Computed values

When Li$_{2}$BaGeSe$_{4}$ in No. 121 is calculated with r2SCAN+rVV10, the calculated electronic band gap is 1.7 eV. As measured, Li2BaGeSe4 (I-42m) has a band gap of 2.4 eV (powder).

We ran GGA-PBE on LaZrOs$_{4}$ in No. 186 and found that its mass density is 15.05 g cm⁻³, its E$_{compound}$ − E$_{competing}$ phases is 124 meV/atom, its cohesive energy E$_{c}$ is 7.45 eV/atom and its density of states at the Fermi level is 1.00 per eV per atom.

We ran rev-vdW-DF2 on SnI$_{2}$ in No. 166 and found that its volume per atom is 41 Å3/atom.

We ran r2SCAN meta-GGA on CsPb$_{4}$LaF$_{12}$ in No. 5 and found that its net magnetization is 0.0 μB/atom.

When Gd2Cu2In in P4/mbm is calculated with r2SCAN meta-GGA, the formation enthalpy is -0.4 eV/atom.

When Pb$_{2}$GaF$_{7}$ in No. 2 is calculated with r2SCAN meta-GGA, the calculated minimum vertical gap between the valence and conduction bands is 5.06 eV.

When a 8 µm, 4×10¹⁵ cm⁻³ doped 2H-GaN drift layer is calculated with GGA-PBEsol, the formation energy relative to the binaries is 0.0 meV/atom.

We ran vdW-DF3-opt2 on La$_{2}$SnI$_{2}$ in No. 166 and found that its formation enthalpy is -1.2 eV/atom.

When RbLiO in Pnma is calculated with the study of doping limits (r2SCAN, against HSE06's band edges), the Fermi-level limit for hole doping, measured upward from the top of the valence band is -0.15 eV and the n-type doping limit below the conduction band minimum is 0.70 eV.

We ran r2SCAN+rVV10 on Rb2BeS2 in Ibam and found that its mass density is 3.18 g cm⁻³, its E$_{compound}$ − E$_{competing}$ phases is 6 meV/atom and its cohesive energy E$_{c}$ is 3.66 eV/atom.

We ran our DFT code (r2SCAN) on CuInS$_{2}$ doped to 10^18.5 cm⁻³ with zinc, grown at 750 °C in 10^−2 bar of hydrogen with anion and copper shares of 1 and 1 respectively, and subsequently annealed at 400 °C (remark: hydrogen from H2 or its compound with the anion, whichever gives it the lower chemical potential) and found that its log₁₀ of the free-hole density n$_{h}$ in cm⁻³ is 20.91, its acceptor transition level relative to the VBM is 0.0495 eV, its decimal logarithm of the compensation charge density in cm⁻³ is 16.99 and its thermodynamic supersaturation is -0.635 eV.

When a (10-12)-oriented Li2PtCl6 surface in P-31m is calculated with r2SCAN+rVV10, the surface formation energy is 0.2 J/m².

When the Mo$_{2}$S$_{3}$(10$\bar{1}$) surface in No. 11 is calculated with RPBE, the H adsorption energy (RPBE) is 0.13 eV, the S adsorption energy (RPBE) is 0.54 eV and the difference in energy of adsorption (H minus S) at the GGA-RPBE level is -0.41 eV.

When H2N–Si–Si–Cl dimers at +1.5% strain is calculated with VASP (PBE, initial state), the N 1s binding energy shift is -0.36 eV.

When Ba2IrI2 in R-3m is calculated with vdW-DF3-opt2, the formation enthalpy is -0.7 eV/atom.

We ran r2SCAN+rVV10 on CsMgCl$_{3}$ in No. 194 and found that its volume per atom is 27 Å3/atom.

When the La$_{3}$Mg$_{3}$Ni$_{2}$Au(001) surface in No. 62 (spin polarization neglected) is calculated with r2SCAN meta-GGA, the E$_{vac}$ − E$_{F}$ is 2.7 eV.

When GaInPAs on Ga3InAs4 at +0.2% strain, anion first is calculated with HSE06 with PBE spin-orbit shift and PBE potential alignment (remark: positive if it keeps its carrier in the second material), the ΔE$_{CB}$ is 0.187 eV.

We ran HSE06 hybrid DFT on Rb$_{2}$Ge$_{2}$O$_{3}$ in No. 199 and found that its calculated electronic band gap is 2.5 eV.

When Ni2Cu2Al in I4/mmm is calculated with GGA-PBEsol, the formation enthalpy is -0.3 eV/atom.

We ran r2SCAN+rVV10 on KAgThCl$_{6}$ in No. 147 and found that its volume per atom is 24 Å3/atom.

When PtAg$_{2}$ in No. 164 is calculated with r2SCAN meta-GGA, the mass density is 13.92 g cm⁻³, the E$_{compound}$ − E$_{competing}$ phases is 0 meV/atom, the cohesive energy E$_{c}$ is 3.85 eV/atom and the density of states at the Fermi level is 0.35 per eV per atom.

When the marcasite FeS$_{2}$(010) surface (spin polarization neglected) is calculated with r2SCAN+rVV10, the surface formation energy is 1.7 J/m².

When AlAs–GaAs alloy (40% GaAs) doped with Mg to 10^18 cm⁻³, grown at 520 °C, anion share 0.8 and a hydrogen partial pressure of 10^−3 bar, with a post-growth anneal at 350 °C is calculated with our DFT code (r2SCAN), the log₁₀ of the free-hole density n$_{h}$ in cm⁻³ is 17.86, the acceptor transition level relative to the VBM is 0.0462 eV and the thermodynamic supersaturation is -0.0908 eV.